Within DFT-r2SCAN, TiZnAl (space group P-6m2, no. 187) (with the lattice vectors of TiZnGa) is found to have an electrical resistivity at 300 K of 27.1 uOhm cm. Within DFT-r2SCAN, Ti₂Zr₂N₃ (space group C2/m, no. 12) (with the lattice vectors of Ti₂V₂N₃) is found to have an electrical resistivity at 300 K of 21.7 uOhm cm. Within DFT-r2SCAN, Sc₆Ga₂N (space group Fm-3m, no. 225) (biaxially strained by +1% in the (001) plane, cell otherwise fixed) is found to have an electrical resistivity at 300 K of 79.0 uOhm cm. ZrAg5 (space group P4/mmm) was studied in DFT-PBEsol, where its electrical resistivity at 300 K equals 15.0 uOhm cm. Within DFT-PBEsol, V₂MoPd (space group P4/nmm, no. 129) is found to have an electrical resistivity at 300 K of 22.1 uOhm cm. Within DFT-r2SCAN, V2WSi2 (space group P4/mbm) is found to have an electrical resistivity at 300 K of 60.6 uOhm cm. Within DFT-r2SCAN, V₂TaC₂ (space group C2/c, no. 15) is found to have an electrical resistivity at 300 K of 26.0 uOhm cm. Ge₃C (space group P3m1, no. 156) (biaxially strained by -0.8% in the (10-10) plane) was studied in DFT-r2SCAN, where its electrical resistivity at 300 K equals 58.0 uOhm cm. Within DFT-r2SCAN, LaPdZnGe₂ (space group I-4m2, no. 119) is found to have an electrical resistivity at 300 K of 28.2 uOhm cm. Within DFT-PBEsol, Ta₃Mo (space group Immm, no. 71) is found to have an electrical resistivity at 300 K of 12.1 uOhm cm. Nb₂RhNiCu₂Al₂ (space group P-4m2, no. 115) was studied in DFT-PBEsol, where its electrical resistivity at 300 K equals 65.3 uOhm cm. HfIr₅Al₄ (space group P4/mmm, no. 123) was studied in DFT-PBEsol, where its electrical resistivity at 300 K equals 5.8 uOhm cm. Within DFT-PBEsol, LaScS₂ (space group R3m, no. 160) (with the lattice vectors of LaYS₂) is found to have an electrical resistivity at 300 K of 35.0 uOhm cm. Within DFT-PBEsol, Mo₄InC₂As (space group P-6m2, no. 187) (with the lattice vectors of V₄InC₂As) is found to have an electrical resistivity at 300 K of 38.2 uOhm cm. Within DFT-PBEsol, Ru₂NiAl₃ (space group P4/mmm, no. 123) is found to have an electrical resistivity at 300 K of 11.2 uOhm cm. Within DFT-r2SCAN, CaCuZnAl (space group R3m, no. 160) is found to have an electrical resistivity at 300 K of 12.4 uOhm cm. V₃Mo₃Ge₂ (space group R32, no. 155) was studied in DFT-r2SCAN, where its electrical resistivity at 300 K equals 48.6 uOhm cm. Mg2ScCu (space group F-43m) (on the lattice of Mg2ScPd) was studied in DFT-r2SCAN, where its electrical resistivity at 300 K equals 21.5 uOhm cm. HfNb₂Pt (space group P4₂/mmc, no. 131) (with the lattice vectors of TiNb₂Pt) was studied in DFT-PBEsol, where its electrical resistivity at 300 K equals 32.9 uOhm cm. NiAs-type palladium monotelluride (biaxially strained by -2.4% in the (10-10) plane) was studied in DFT-PBEsol, where its electrical resistivity at 300 K equals 21.5 uOhm cm. As measured, unstrained PdTe (NiAs-type hexagonal, P63/mmc) has a resistivity of 61.7 μΩ cm (single crystal, 300 K, four-probe resistivity). Within DFT-r2SCAN, TiNb₃C₂P₂ (space group P3m1, no. 156) is found to have an electrical resistivity at 300 K of 17.5 uOhm cm. CaAl2La (space group Fm-3m) was studied in DFT-PBEsol (remark: doubtful: two programs disagree under PBEsol), where its electrical resistivity at 300 K equals 51.9 uOhm cm. Within DFT-r2SCAN, Zr₄Al (space group I4/m, no. 87) (remark: doubtful) is found to have an electrical resistivity at 300 K of 109.8 uOhm cm. Pt₂Au (space group P-3m1, no. 164) was studied in DFT-r2SCAN, where its electrical resistivity at 300 K equals 10.5 uOhm cm. ordered Ta₀.₅Nb₀.₅Si₀.₅Ge₀.₅ (space group Pmm2, no. 25) was studied in DFT-PBEsol, where its electrical resistivity at 300 K equals 15.9 uOhm cm. NiAl5 (space group I4/mcm) was studied in DFT-r2SCAN, where its electrical resistivity at 300 K equals 14.1 uOhm cm. Within DFT-PBEsol, HfRuTi₂N₂ (space group Pm, no. 6) is found to have an electrical resistivity at 300 K of 73.9 uOhm cm. CaGe2Ir2 (space group I4/mmm) was studied in DFT-r2SCAN, where its electrical resistivity at 300 K equals 27.5 uOhm cm. Within DFT-r2SCAN, CaYZn₄ (space group F-43m, no. 216) is found to have an electrical resistivity at 300 K of 21.4 uOhm cm. Within DFT-r2SCAN, Ti₂TaPd (space group P4/mmm, no. 123) is found to have an electrical resistivity at 300 K of 22.3 uOhm cm. NiZnAl (space group P4₂/mmc, no. 131) was studied in DFT-r2SCAN, where its electrical resistivity at 300 K equals 6.1 uOhm cm. cubic titanium monocarbide ([001] axis strained uniaxially by -0.75%) was studied in DFT-r2SCAN, where its electrical resistivity at 300 K equals 11.6 uOhm cm. Measurements on unstrained TiC (Fm-3m) find a resistivity of 52 μΩ cm.